Simulation summary

| Compound | Symmetry | System | Theory | Remark | Result | measured |
|---|---|---|---|---|---|---|
| (0001) Sr3Ni2H9 surface | P-3m1 | - | DFT (r2SCAN) | - | surface energy per unit area 0.5 J m-2 | - |
| YMn3O5 | P3m1 | - | DFT (r2SCAN) | - | magnetization M 0.0 μ_B/atom | - |
| CuBi3 | Pnma | - | r²SCAN+rVV10 | - | volumetric mass density 10.28 g/cm3; ΔE vs. competing phases 146 meV/atom; cohesive energy 2.80 eV per atom; electronic density of states at the Fermi level N(E_F) 0.38 per eV per atom | - |
| Hf3O4 | P21/m | - | DFT (r2SCAN) | - | E_form -3.2 eV per atom | - |
| SnGe2Sb | R-3m | - | r²SCAN+rVV10 | - | theoretical VBM–CBM gap 0.0 eV | - |
| Na2Rh2Ga2B | I4/mmm | - | DFT (r2SCAN) | - | volumetric mass density 5.26 g/cm3; ΔE vs. competing phases 117 meV/atom; cohesive energy 3.86 eV per atom; electronic density of states at the Fermi level N(E_F) 0.28 per eV per atom | - |
| Cu2PtRuO5 | P-1 | - | DFT (r2SCAN) | - | magnetization M 0.0 μ_B/atom | - |
| wulfenite (lead(II) molybdate) | I41/a | - | DFT (r2SCAN) | - | V/N 15 Å3/atom | volume 14.88 Å³/atom (diffraction) |
| TaSiN3 | Pca21 | - | DFT (r2SCAN) | - | E_form -1.1 eV per atom | - |
| YNb3O6 | P-62m | - | DFT (r2SCAN) | - | theoretical VBM–CBM gap 1.4 eV | - |
| MoSn3As6 | P21 | - | r²SCAN+rVV10 | - | V/N 22 Å3/atom | - |
| BaNi2Ge | Pmmn | - | DFT (r2SCAN) | - | volumetric mass density 6.63 g/cm3; ΔE vs. competing phases 19 meV/atom; cohesive energy 4.20 eV per atom; electronic density of states at the Fermi level N(E_F) 0.45 per eV per atom | - |
| CaCu3SnTc3O12 | R-3 | - | r²SCAN+U | the magnetic order is undecided | largest local moment 1.62 μ_B; saturation magnetic polarisation J_s 0.00 T; energy gain of the FM state over the most stable alternative spin configuration -142 meV per magnetic atom | - |
| K2Mn(CO3)2(O2) | P-1 | - | r²SCAN+U | - | E_form -1.6 eV per atom | - |
| (0 0 1) Si2B11P surface | Cm | - | DFT (r2SCAN) | may be polar | surface energy per unit area 2.8 J m-2 | - |
| MnRh3Sb4 | Pm | - | r²SCAN+rVV10 | - | magnetization M 0.0 μ_B/atom | - |
| tetraphosphorus nonaoxide (P4O9) | Pnma | - | r²SCAN+rVV10 | - | V/N 13 Å3/atom | - |
| Li27Cr4N16 | Cm | - | DFT (r2SCAN) | - | V/N 9 Å3/atom | - |
| Cu9Co8Se16 | I-42m | - | DFT (PBEsol) | - | E_form -0.1 eV per atom | - |
| Zn2TiMoN4 | P63/mmc | - | DFT (r2SCAN) | - | volumetric mass density 6.51 g/cm3; ΔE vs. competing phases 103 meV/atom; cohesive energy 4.73 eV per atom; electronic density of states at the Fermi level N(E_F) 0.29 per eV per atom | - |
| In2CrO3 | Cm | - | r²SCAN+U | - | V/N 15 Å3/atom | - |
| Y4N3 | I4/mmm | - | DFT (r2SCAN) | - | E_form -1.6 eV per atom | - |
| La2Ga3Ge | P-6m2 | - | DFT (r2SCAN) | - | V/N 24 Å3/atom | - |
| Li3In3Sn5 | P-43m | - | HSEsol | - | magnetization M 0.0 μ_B/atom | - |
| Cu5NbO4 | P1 | - | DFT (r2SCAN) | - | V/N 13 Å3/atom | - |
| PdIn | P213 | (210) surface | DFT (PBEsol) | - | surface energy per unit area 1.3 J m-2 | - |
| (0 1 0) La2HfO5 surface | P21/c | - | DFT (r2SCAN) | - | E_vac − E_VBM 5.8 eV | - |
| Sc3Se3S | C2/c | - | r²SCAN+rVV10 | - | volumetric mass density 4.41 g/cm3; ΔE vs. competing phases 8 meV/atom; cohesive energy 5.44 eV per atom; electronic density of states at the Fermi level N(E_F) 0.38 per eV per atom | - |
| Y2MnNi3 | P-3m1 | - | DFT (r2SCAN) | - | V/N 16 Å3/atom | - |
| LaMnAlO4 | P21/c | - | r²SCAN+U | - | volumetric mass density 4.74 g/cm3; ΔE vs. competing phases 75 meV/atom | - |
| (01-12) Li2Sc3AsS4 surface | R-3m | - | DFT (r2SCAN) | perhaps lowered by a distortion | surface energy per unit area 0.7 J m-2 | - |
| Be2V(PO4)2 | P21/c | - | r²SCAN+U | - | elastic shear modulus 62 GPa; Young's modulus 156 GPa | - |